PBE+D3(BJ) gives BiSb5Te6 [P3m1] (+0.8% biaxial strain in the (0001) plane) an energy difference ΔE with respect to the unstrained lattice of 0.950 meV atom⁻¹ and an average of the two in-plane principal stresses (tension taken as positive) of 0.589 GPa.
GGA-PBEsol predicts that Ge3 Si1 [P6₃mc, hexagonal] has a density ρ of 4.652 g/cc, a mean NN distance of 2.407 Å, a lattice parameter along the a axis of 3.954 Å, a lattice parameter c of 12.97 Å and an average Si-site bond length (4 nearest neighbors) of 2.407 Å.
MACE-MPA-0 (machine-learned potential) predicts that Al1 Hf1 [P6̄m2, hexagonal] has a mean atomic volume of 19.4 A^3/atom.
CHGNet 0.3.0 (machine-learned potential) predicts that TaSbO5 [I4mm] has a VRH shear modulus G of 45.89 GPa, a VRH Young's modulus of 121.5 GPa, a C11 of 237.5 GPa, a C12 of 136.5 GPa, a C13 of 74.44 GPa and a C33 of 111.4 GPa.
PET-OMat-S (machine-learned potential) predicts that N6 Nb4 Ta1 Zr1 [C2/m, monoclinic] has a compression modulus of 276 GPa.
r2SCAN meta-GGA predicts that Bi1 K3 O8 V2 [P3̄m1, trigonal] has a magnetic moment of 0.00 Bohr magnetons per atom.
DFT-LDA gives Hf2 S8 Ti1 Zr1 [P4̄2m, tetragonal] (under 10 GPa) a lattice parameter along the a axis of 5.934 Å, a lattice parameter c of 5.977 Å, a density ρ of 5.936 g/cc, a mean NN distance of 2.388 Å, a shortest Zr nearest-neighbour distance of 2.501 Å and a longest Zr bond length in the first coordination shell of 2.674 Å.
GGA-PBEsol predicts that Pb5 Sb1 [R32, rhombohedral] has a lattice parameter along the a axis of 5.961 Å, a lattice parameter c of 17.05 Å, a density ρ of 10.99 g/cc and a mean NN distance of 3.432 Å.
GGA-PBEsol predicts that Mg5 O6 Zn1 [Cmmm, orthorhombic] has a static dielectric constant ε0 of 11.7.
GGA-PBE gives As1 Ga3 Sb2 [I4̄m2, tetragonal] a lowest zone-center optical phonon frequency (negative if imaginary) of 51.62 1/cm.
PET-OMat-S (machine-learned potential) gives Cr3 N4 Zr1 [Cmmm, orthorhombic] (remark: not the ground state) a lowest zone-center optical phonon frequency (negative if imaginary) of 120.3 1/cm.
PET-MAD-S 1.6 (machine-learned potential) predicts that Li1 Pd2 Sn1 [Fm3̄m, cubic] has a mean atomic volume of 15.6 A^3/atom. Measurements on it find a volume of 15.36 Å³/atom (diffraction).
PET-OMat-S (machine-learned potential) predicts that Ge1 Ni2 Pt2 Si3 [P4mm, tetragonal] (ε_biax = -1% in the (001) plane) has a mean atomic volume of 13.6 A^3/atom.
GGA-PBEsol gives Hf2 Mo3 N8 Ti3 [Pm, monoclinic] (under 5 GPa) a DOS within ~0.4 eV of EF of 0.367 states/eV per atom.
r2SCAN meta-GGA gives alpha′-CoFe a DOS within ~0.2 eV of EF of 0.319 states/eV per atom, an average Fermi velocity of 7.028 10⁵ m/s, a degree of spin polarisation around EF of -18.71 % and a maximum local spin moment of 3.079 μB. Experiment gives CoFe (Pm-3m) an ordered moment of 2.9 μB (for Fe).
HSE06 hybrid DFT gives InAsAlN3 [P21] a computed bandgap energy of 2.13 eV.
PET-OMat-S (machine-learned potential) predicts that N3 Ru2 Ta1 [P6̄m2, hexagonal] has an E_form of 0.15 eV/atom.
LDA (VWN) predicts that ScInSn [F-43m] (on the lattice of ScAuSn) has a DOS within ~0.2 eV of EF of 0.827 states/eV per atom and an average Fermi velocity of 4.121 10⁵ m/s.
PBE+D3(BJ) gives trigonal Te [P3₂21, trigonal] (under uniaxial strain of -0.8% in the [112̄0] direction) a lattice parameter along the a axis of 4.308 Å, a lattice parameter c of 5.988 Å, a density ρ of 6.638 g/cc, a mean NN distance of 2.917 Å, a shortest Te nearest-neighbour distance of 2.916 Å and a longest Te bond length in the first coordination shell of 2.919 Å. Experimentally, unstrained Te (A8, P3121) has a density of 6.2 g/cm³ (293 K). Experimentally, unstrained Te (trigonal chain structure, P3121) has a = 4.451, c = 5.926 Å (x-ray diffraction).
DFT-LDA gives B2 Co1 Mn1 [Pmn2₁, orthorhombic] (under uniaxial strain of +1.6% in the [100] direction) a magnetic moment of 0.46 Bohr magnetons per atom. In the lab, unstrained Co0.5Mn0.5B (alloy, Pnma) shows a saturation moment per atom of 0.4245 μB (VSM).
LDA+U predicts that geikielite (MgTiO₃) [R3̄, rhombohedral] (remark: doubtful: it includes the strain energy of another functional's geometry) has a relative energy vs. the I4/mcm polymorph of -249.8 meV atom⁻¹.
GGA-PBEsol gives Cu1 S3 Ta1 [Pnma, orthorhombic] (ε_biax = +1% in the (001) plane) a harmonic average of the effective mass of holes over crystal directions of 1.001 m_0, an energy difference ΔE with respect to the unstrained lattice of 1.308 meV atom⁻¹ and an average of the two in-plane principal stresses (tension taken as positive) of 1.181 GPa.
MACE-MPA-0 (machine-learned potential) predicts that O4 Si1 Ti1 [P2, monoclinic] has a VRH shear modulus G of 20.26 GPa, a VRH Young's modulus of 45.51 GPa, a Poisson's ratio (Voigt–Reuss–Hill average) of 0.123, a longitudinal acoustic velocity (polycrystalline average) of 4.432 km/s, an isotropic aggregate VS of 2.905 km/s and a Debye temperature ΘD from the average sound velocity of 375.0 K.
GGA-PBE gives Ir1 Ni2 Si6 [Immm, orthorhombic] a DOS within ~0.2 eV of EF of 0.168 states/eV per atom.
r2SCAN meta-GGA gives O6 Pb2 Sc1 Ta1 [P4/mmm, tetragonal] (P4/mmm symmetry prior to optimization) (remark: doubtful) a harmonic average of the effective mass of holes over crystal directions of 0.518 m_0.
PW91 predicts that In1 S1 Se1 Tl1 [P4/mmm, tetragonal] ((100) biaxial strain, ε∥ = +3.6%, ε⊥ = 0) has a computed bandgap energy of 0.00 eV.
MACE-MPA-0+D3(BJ) (machine-learned potential) predicts that O8 P2 Te1 [Pnnm, orthorhombic] (initial symmetry Pnnm) has a mean atomic volume of 12.3 A^3/atom.
r2SCAN meta-GGA gives Cd1 S1 Se1 Sn1 [R3m, rhombohedral] (using the SnGeSSe cell parameters) a mean NN distance of 2.725 Å and an average Cd-site bond length (6 nearest neighbors) of 2.849 Å.
GGA-PBEsol gives Co2 Cu1 Ni1 [R3m, rhombohedral] an E_form of 0.03 eV/atom.
PBE+D3(BJ) predicts that MoReSn2S8 [P3m1] has a lattice parameter along the a axis of 3.392 Å, a lattice parameter c of 23.58 Å, a density ρ of 5.486 g/cc, a mean NN distance of 2.497 Å, a shortest Re nearest-neighbour distance of 2.415 Å and a longest Re bond length in the first coordination shell of 2.418 Å.
rev-vdW-DF2 predicts that As1 Au1 Cl1 Sc1 [P3m1, trigonal] (remark: doubtful) has an average Fermi velocity of 1.791 10⁵ m/s.
GGA-PBEsol gives Co3 Pt1 [Pm3̄m, cubic] (under 10 GPa) a mean atomic volume of 11.3 A^3/atom.